Calculated properties

* RhPdZnAl (space group P4mm), at 3 GPa: HISS calculated E_gap 0.00 eV
* Mg3MoO6 (space group R3): DFT-PBEsol calculated E_gap 2.50 eV
* Ga5NAs4 (space group I-4m2): evGW@r²SCAN calculated E_gap 0.89 eV
* Ga3Al3P4As2 (space group Pmm2): DFT (r2SCAN) (remark: doubtful) electron effective mass m* 0.35 m₀
* PbGa2MgN4 (space group I-42m): TM calculated E_gap 0.59 eV
* BaSr2CaS4 (space group Cmmm): DFT-PBEsol mh* (harmonic average over directions) 0.508 m₀, Hill-averaged shear modulus GH 32.71 GPa, VRH-averaged elastic modulus E 81.36 GPa, Γ-point frequency of the computational cell's topmost phonon branch 245.0 cm-1, ΔE_mix vs. Cmmm BaSr3S4 and Cmmm BaCa3S4 -5.211 meV atom⁻¹, isotropic Poisson ratio (VRH) 0.244
* NiAs-type TiSe (space group P63/mmc), +1% biaxial strain in the (11-20) plane: DFT (LDA) lowest optical-branch frequency at the BZ center (negative for an imaginary mode) 175.0 cm-1
* Sc3YC2Se2 (space group P3m1): hybrid DFT (HSE06) (remark: doubtful: it includes the strain energy of another functional's geometry) heat of formation -1.36 eV/atom
* PbGe2Te3 (space group Cm), (001) in-plane biaxial strain of +2%: DFT (r2SCAN) (remark: without LO-TO splitting) highest optical phonon frequency at Γ 160 cm-1
* AgY2 (space group I4/mcm): DFT-PBEsol lowest optical-branch frequency at the BZ center (negative for an imaginary mode) 63.06 cm-1
* zinc-blende ZnS, (110) in-plane biaxial strain of -1%: DD-PBE0 calculated E_gap 3.41 eV; vs measured: unstrained ZnS (zincblende, F-43m): band gap = 3.68 eV (300 K)
* TiCaBaSe4 (space group P4/nbm): DFT (r2SCAN) V/N 35.1 Å³/atom
* SnPb3Se3Te (space group R3m): DFT (LDA) heat of formation -0.32 eV/atom
* Pb4SrSeS4 (space group Imm2): GAM ΔE_mix vs. Immm SrPb4Se5 and Immm SrPb4S5 0.009 meV atom⁻¹
* AgSrAs (space group P4/nmm): DFT (r2SCAN) V/N 24.5 Å³/atom; vs measured: AgSrAs (P63/mmc): volume = 24.55 Å³/atom (diffraction)
* ZnCd4SeTe4 (space group I-4m2): DFT (r2SCAN) lowest optical-branch frequency at the BZ center (negative for an imaginary mode) 29.88 cm-1
* ZnMgSSe (space group R3m), (10-10) in-plane biaxial strain of -1.6%: optB86b-vdW+U energy difference ΔE with respect to the unstrained lattice 3.628 meV atom⁻¹, average in-plane stress (tensile positive) -1.529 GPa
* TlCa2IO6 (space group R3): DFT-PBEsol lowest optical-branch frequency at the BZ center (negative for an imaginary mode) 64.04 cm-1, ⟨ε∞⟩ 4.296, orientationally averaged refractive index in the long-wavelength limit 2.073
* CsRb2KH4 (space group P4/mmm): hybrid DFT (HSE06) heat of formation -0.17 eV/atom
* Zn3HgS2Te2 (space group P3m1): hybrid DFT (HSE06) calculated E_gap 0.24 eV
* LiNaKSb (space group R3m): DFT-PBEsol lowest optical-branch frequency at the BZ center (negative for an imaginary mode) 81.80 cm-1, Tr(κL)/3 at 300 K 1.901 W m⁻¹ K⁻¹, lattice thermal conductivity perpendicular to the c axis at 300 K 2.371 W m⁻¹ K⁻¹, lattice thermal conductivity in the c direction at 300 K 0.961 W m⁻¹ K⁻¹, mean phonon thermal conductivity κph at 300 K, excluding phonon-isotope scattering 1.911 W m⁻¹ K⁻¹
* Sr3GeO5 (space group P-43m), 10 GPa: DFT (LDA) V/N 14.6 Å³/atom
* K3YNb2O8 (space group P-3m1): DFT-PBEsol compression modulus 42 GPa
* sodium auride (NaAu) (space group Fm-3m): DFT (LDA) V/N 23.3 Å³/atom